BaCrO4 (space group Pnma) by r2SCAN => volume 15 Å³/atom [experiment: volume = 15.38 Å³/atom (diffraction)]